{"formula": "chalcopyrite-type zinc silicon phosphide", "case": "P = 5 GPa", "measured": "ZnSiP2 (I-42d) at ambient pressure: smallest direct gap = 2.96 eV (298 K)", "xc": "hybrid DFT (HSE06)", "calculated direct band gap [eV]": 1.913}
{"formula": "orthorhombic CsPbBr3", "sg": "Pnma", "case": "+1.2% uniaxial strain along [100]", "xc": "r2SCANh+SOC", "calculated direct band gap [eV]": 3.404}
{"formula": "hexagonal HgMg3O4", "sg": "P-6m2, #187", "xc": "DFT (LDA)", "remark": "doubtful: the gap is so narrow that the bands may be crossed or inverted", "calculated direct band gap [eV]": 0.015}
{"formula": "PoAlGaO4", "sg": "I-4m2", "xc": "DFT (PBEsol)", "calculated direct band gap [eV]": 0.921}
{"formula": "pyrochlore Lu2Ti2O7", "sg": "Fd-3m", "case": "+1% biaxial strain in the (001) plane", "xc": "LDA (VWN)", "calculated direct band gap [eV]": 2.481}
{"formula": "trigonal K2RbI3", "sg": "P-3m1, #164", "xc": "hybrid DFT (HSE06)", "calculated direct band gap [eV]": 4.885}
{"formula": "rhombohedral ZrLa2CaO6", "sg": "R3, #146", "xc": "HISS", "calculated direct band gap [eV]": 6.933}
{"formula": "orthorhombic AcBr2I", "sg": "Cmcm, #63", "case": "uniaxial strain ε = +2% along [010]", "xc": "hybrid DFT (HSE06)", "calculated direct band gap [eV]": 3.952}
{"formula": "cubic platinum(IV) sulfide", "sg": "Fd-3m, #227", "xc": "hybrid DFT (HSE06)", "calculated direct band gap [eV]": 2.216}
{"formula": "Pb4Cd2Se5Te", "sg": "P-3m1", "case": "-0.75% biaxial strain in the (0001) plane", "xc": "hybrid DFT (HSE06)", "calculated direct band gap [eV]": 0.907, "strain energy [meV atom⁻¹]": 0.832, "average in-plane stress (tensile positive) [GPa]": -0.637}
{"formula": "triclinic PtO2F2", "sg": "P-1, #2", "xc": "evGW@r2SCAN", "calculated direct band gap [eV]": 3.747}
{"formula": "rhombohedral In2Sc2YN5", "sg": "R-3m, #166", "case": "biaxial ε∥ = -2.25%, (0001) plane", "xc": "AM05", "calculated direct band gap [eV]": 1.529}
{"formula": "rhombohedral CdSrO2", "sg": "R-3m, #166", "xc": "mBJ", "calculated direct band gap [eV]": 3.933}
{"formula": "orthorhombic Zn2Cd2MgSe5", "sg": "Imm2, #44", "case": "in the MgCd2Zn2S5 lattice", "xc": "hybrid DFT (HSE06)", "calculated direct band gap [eV]": 2.604}
{"formula": "tetradymite (Bi2Te2S)", "sg": "R-3m", "case": "-2% uniaxial strain along [11-20]", "measured": "unstrained Bi2Te2S (R-3m): band gap = 0.22 eV (polycrystal, from the Seebeck coefficient against temperature)", "xc": "DD-r2SCANH+SOC", "calculated direct band gap [eV]": 0.210}
{"formula": "tetragonal CdAgPO4", "sg": "I-4, #82", "xc": "r2SCAN0", "calculated direct band gap [eV]": 4.606}